| crystal | space group | functional | average volume per atom [Å³ per atom] | measured |
|---|---|---|---|---|
| PtGe | P2_13 | GGA-PBEsol | 16.1 | PtGe (Pnma): volume = 16.14 Å³/atom (diffraction) |
| In2Al3As4Sb | R3m | GGA-PBEsol | 26.1 | - |